DFT results

## orthorhombic Cd1 Cs1 Se3 Tb1 (Cmcm), on the r2SCAN+rVV10 structure
r2SCANh results
remark: 4f levels left out
theoretical minimum direct band gap: 3.24 eV
expt.: band gap 2.67 eV (single crystal, (010) face)

## cubic lithium oxide (Li2O) (Fm-3m)
PET-OMat, Reuss's bound at 300 K, on a structure that the potential relaxed and DFT didn't results
B_0: 77 GPa
expt.: bulk modulus 82 GPa (300 K, from elastic constants by inelastic neutron scattering)

## CaFe2O4-type strontium indate
SCAN results
length of lattice vector a: 9.825 Å
b lattice parameter: 3.271 Å
unit-cell edge length c: 11.504 Å
expt.: a = 9.809, b = 3.265, c = 11.449 Å (diffraction, on the paper's own axes)

## PrB6 (Pm-3m)
vdW-DF3-opt2 results
length of lattice vector a: 4.129 Å
expt.: a = 4.129 Å (CaB6 type)

## full-Heusler Rh2MnSn, on the r2SCAN structure
RPA results
crystal cohesive energy: 4.90 eV atom⁻¹

## kagome CsTi3Bi5
r2SCAN+D4 results
length of lattice vector a: 5.788 Å
unit-cell edge length c: 9.565 Å

## Li3NiCoMnO6 (C2)
vdW-DF-cx results
remark: without LO-TO splitting
highest Γ-point phonon frequency: 580 1/cm

## monoclinic Ba1 S2 Sn1 (P2_1/c), on the r2SCAN+rVV10 structure
HSE06 results
theoretical VBM–CBM gap: 2.38 eV
expt.: band gap 2.4 eV (monoclinic)